Computed values

rock-salt scandium monosulphide, +2% biaxial strain in the (111) plane / PET-MAD-S 1.6 (machine-learned potential) (remark: without LO-TO splitting) / highest zone-center phonon 312 cm-1
TaTiMo (No. 107) / GGA-PBEsol (remark: without LO-TO splitting) / highest zone-center phonon 241 cm-1
delafossite CuInO2 (R-3m) / GGA-PBE (remark: without LO-TO splitting) / highest zone-center phonon 626 cm-1 [measured: highest zone-centre phonon = 678 cm⁻¹ (3-layer polytype, powder, Raman)]
potassium lanthanum sulfide (KLaS2) (No. 166) / GGA-PBEsol (remark: without LO-TO splitting) / highest zone-center phonon 239 cm-1